Crystal & Symmetry & Case & Method & Remark & Result & measured \\
\hline
hafnium titanate & I4$_1$/amd, #141 & - & PET-OMAD-S (machine-learned potential) & - & shear modulus (Hill average) 48.93 GPa; Young's modulus (Hill average) 135.8 GPa; elastic constant C11 334.8 GPa; elastic constant C12 119.3 GPa; elastic constant C13 134.4 GPa; elastic constant C33 366.3 GPa & - \\
barium tin lead oxide (Ba$_2$SnPb$_3$O$_6$) & P1, #1 & - & MACE-MPA-0 (machine-learned potential) & - & shear modulus (Hill average) 14.64 GPa; Young's modulus (Hill average) 37.60 GPa; highest zone-centre vibration of the computed cell 488.6 cm⁻¹; energy of mixing from BaSn2O3 and BaPb2O3 in the C2/c structure -7.705 meV/atom; Poisson's ratio (Hill average) 0.285; longitudinal speed of sound in a polycrystal 2.693 km/s & - \\
Ag$_4$TeSe & P2$_1$, #4 & - & PET-OMAD-S+D3(BJ) (machine-learned potential) & doubtful: it relaxed to a cell whose proportions differ from the given one's by over 8% & shear modulus (Hill average) 18.44 GPa; Young's modulus (Hill average) 51.29 GPa; highest zone-centre vibration of the computed cell 206.4 cm⁻¹; energy of mixing from Ag2Te and Ag2Se in the P212121 structure -0.454 meV/atom; Poisson's ratio (Hill average) 0.391; longitudinal speed of sound in a polycrystal 3.346 km/s & - \\
Hg$_7$SeTe$_6$ & R3m, #160 & - & PBEsol & - & shear modulus (Hill average) 13.88 GPa; Young's modulus (Hill average) 37.59 GPa; elastic constant C11 66.02 GPa; elastic constant C12 33.60 GPa; elastic constant C13 28.94 GPa; elastic constant C33 70.71 GPa & - \\
4H-silicon carbide & - & at 5 GPa & PET-OMAD-S (machine-learned potential) & - & shear modulus (Hill average) 179.9 GPa; Young's modulus (Hill average) 429.4 GPa; elastic constant C11 500.4 GPa; elastic constant C12 132.3 GPa; elastic constant C13 67.99 GPa; elastic constant C33 562.9 GPa & SiC (4H, P63mc) at ambient pressure: C13 = 52 GPa (300 K), C33 = 553 GPa (300 K); SiC (hexagonal (4H, 6H), P63mc) at ambient pressure: C11 = 502 GPa (single crystal, one value given for both 4H and 6H), C12 = 95 GPa (single crystal, one value given for both 4H and 6H); SiC (mixed 4H and 6H, P63mc) at ambient pressure: Young's modulus = 440 GPa (ceramic, 1 wt% C added, 0.22 wt% O in powder, mainly 6H); SiC (α (mainly 6H), P63mc) at ambient pressure: shear modulus = 195 GPa (ceramic, hot-pressed, Al-based sintering aid, ultrasonic wave speeds) \\
YTiPdCu & F-43m & - & HSE06 & doubtful: the cell is unstable against strain in DFT & shear modulus (Hill average) 28.76 GPa; Young's modulus (Hill average) 77.65 GPa; elastic constant C11 119.3 GPa; elastic constant C12 69.97 GPa; elastic constant C44 31.84 GPa; Poisson's ratio (Hill average) 0.350 & - \\
zinc vanadium oxide (Zn$_2$VO$_4$) & C2/m, #12 & - & MACE-MPA-0 (machine-learned potential) & - & shear modulus (Hill average) 42.59 GPa; Young's modulus (Hill average) 115.8 GPa; Poisson's ratio (Hill average) 0.359; longitudinal speed of sound in a polycrystal 6.305 km/s; transverse speed of sound in a polycrystal 2.957 km/s; elastic Debye temperature 433.3 K & - \\
Cd$_4$SSe$_2$Te & Amm2, #38 & - & LDA & - & shear modulus (Hill average) 15.79 GPa; Young's modulus (Hill average) 43.17 GPa; Poisson's ratio (Hill average) 0.367; longitudinal speed of sound in a polycrystal 3.643 km/s; transverse speed of sound in a polycrystal 1.671 km/s; elastic Debye temperature 184.2 K & - \\
SnGe$_4$Se$_2$Te$_3$ & Cm, #8 & - & PBEsol & - & shear modulus (Hill average) 29.01 GPa; Young's modulus (Hill average) 71.07 GPa; Poisson's ratio (Hill average) 0.225; longitudinal speed of sound in a polycrystal 3.627 km/s; transverse speed of sound in a polycrystal 2.161 km/s & - \\
Ba$_4$Po$_3$S & Pm$\bar{3}$m, #221 & - & PET-MAD-S 1.6 (machine-learned potential) & - & shear modulus (Hill average) 18.34 GPa; Young's modulus (Hill average) 45.93 GPa; elastic constant C11 72.83 GPa; elastic constant C12 9.95 GPa; elastic constant C44 12.58 GPa; Poisson's ratio (Hill average) 0.252 & - \\
vanadium tungsten nitride (VW$_3$N$_4$) & Amm2, #38 & - & PET-OMAD-S (machine-learned potential) & - & shear modulus (Hill average) 146.8 GPa; Young's modulus (Hill average) 386.8 GPa; Poisson's ratio (Hill average) 0.317; longitudinal speed of sound in a polycrystal 6.237 km/s; transverse speed of sound in a polycrystal 3.228 km/s; elastic Debye temperature 504.5 K & - \\
Hg$_2$MnZnS$_2$Se$_2$ & P1, #1 & - & MACE-MPA-0 (machine-learned potential) & - & shear modulus (Hill average) 15.02 GPa; Young's modulus (Hill average) 40.75 GPa; Poisson's ratio (Hill average) 0.357; longitudinal speed of sound in a polycrystal 3.348 km/s; transverse speed of sound in a polycrystal 1.580 km/s; elastic Debye temperature 179.5 K & - \\
strontium calcium sulfide (SrCa$_3$S$_4$) & P4/mmm, #123 & - & PET-OMat-S (machine-learned potential) & - & shear modulus (Hill average) 36.89 GPa; Young's modulus (Hill average) 90.37 GPa; elastic constant C11 101.5 GPa; elastic constant C12 39.42 GPa; elastic constant C13 22.96 GPa; elastic constant C33 119.0 GPa & - \\
tin silicide (SnSi$_9$) & Imm2, #44 & - & PBEsol & - & shear modulus (Hill average) 54.89 GPa; Young's modulus (Hill average) 135.7 GPa; highest zone-centre vibration of the computed cell 498.5 cm⁻¹; Poisson's ratio (Hill average) 0.236; Vickers hardness (empirical estimate) 8.288 GPa; longitudinal speed of sound in a polycrystal 7.396 km/s & - \\
WMo$_7$ intermetallic & I4/mmm, #139 & - & EAM (force field) & - & shear modulus (Hill average) 128.1 GPa; Young's modulus (Hill average) 333.4 GPa; elastic constant C11 447.8 GPa; elastic constant C12 210.7 GPa; elastic constant C13 184.0 GPa; elastic constant C33 468.2 GPa & - \\
lithium lead phosphide (LiPbP) & P4/nmm, #129 & - & PET-OMAD-S+D3(BJ) (machine-learned potential) & - & shear modulus (Hill average) 14.82 GPa; Young's modulus (Hill average) 40.77 GPa; elastic constant C11 87.94 GPa; elastic constant C12 40.53 GPa; elastic constant C13 36.60 GPa; elastic constant C33 89.55 GPa & - \\
TiNbMoAl$_5$ intermetallic & P4/mmm, #123 & - & PET-OMat-S (machine-learned potential) & - & shear modulus (Hill average) 57.89 GPa; Young's modulus (Hill average) 149.9 GPa; elastic constant C11 168.4 GPa; elastic constant C12 132.6 GPa; elastic constant C13 79.11 GPa; elastic constant C33 181.8 GPa & - \\
Sc$_2$Co$_2$MnFeGe$_4$ & C222, #21 & - & MACE-MPA-0 (machine-learned potential) & not the ground state & shear modulus (Hill average) 50.27 GPa; Young's modulus (Hill average) 131.9 GPa; highest zone-centre vibration of the computed cell 291.7 cm⁻¹; energy of mixing from ScCoFeGe2 and ScCoMnGe2 in the I-4m2 structure 7.550 meV/atom; Poisson's ratio (Hill average) 0.311; longitudinal speed of sound in a polycrystal 5.234 km/s & - \\
titanium ruthenium silicide (TiRu$_5$Si$_4$) & P4/mmm, #123 & - & PET-OMat-S (machine-learned potential) & - & shear modulus (Hill average) 101.2 GPa; Young's modulus (Hill average) 265.6 GPa; elastic constant C11 438.5 GPa; elastic constant C12 103.6 GPa; elastic constant C13 159.4 GPa; elastic constant C33 403.6 GPa & - \\
ZnP2 & Pna21 & - & PET-MAD-S 1.6 (machine-learned potential) & - & shear modulus (Hill average) 46.65 GPa; Young's modulus (Hill average) 114.8 GPa; Poisson's ratio (Hill average) 0.231; longitudinal speed of sound in a polycrystal 6.102 km/s; transverse speed of sound in a polycrystal 3.610 km/s; elastic Debye temperature 440.9 K & ZnP2 (P41212): shear modulus = 39.3 GPa (single crystal, ultrasonic velocities); ZnP2 (α, P41212): Debye temperature = 465 K \\
HfZr$_2$Ru$_3$ intermetallic & P4/mmm, #123 & - & MACE-MPA-0 (machine-learned potential) & - & shear modulus (Hill average) 77.84 GPa; Young's modulus (Hill average) 205.9 GPa; elastic constant C11 338.1 GPa; elastic constant C12 119.8 GPa; elastic constant C13 121.5 GPa; elastic constant C33 338.1 GPa & - \\
Ca$_3$NF$_3$ & P2$_1$/m, #11 & - & PBEsol & - & shear modulus (Hill average) 38.83 GPa; Young's modulus (Hill average) 97.05 GPa; Poisson's ratio (Hill average) 0.250; longitudinal speed of sound in a polycrystal 6.194 km/s; transverse speed of sound in a polycrystal 3.578 km/s & - \\
CaLa$_2$AuAl$_3$Ge$_2$ & Amm2, #38 & - & PET-OMat-S (machine-learned potential) & - & shear modulus (Hill average) 36.84 GPa; Young's modulus (Hill average) 93.19 GPa; Poisson's ratio (Hill average) 0.265; longitudinal speed of sound in a polycrystal 4.368 km/s; transverse speed of sound in a polycrystal 2.470 km/s; elastic Debye temperature 289.1 K & - \\
thallium sodium silver selenide (TlNaAg$_2$Se$_2$) & P$\bar{3}$m1, #164 & - & PET-MAD-S 1.6 (machine-learned potential) & - & shear modulus (Hill average) 13.77 GPa; Young's modulus (Hill average) 36.58 GPa; elastic constant C11 81.22 GPa; elastic constant C12 45.37 GPa; elastic constant C13 21.94 GPa; elastic constant C33 31.35 GPa & - \\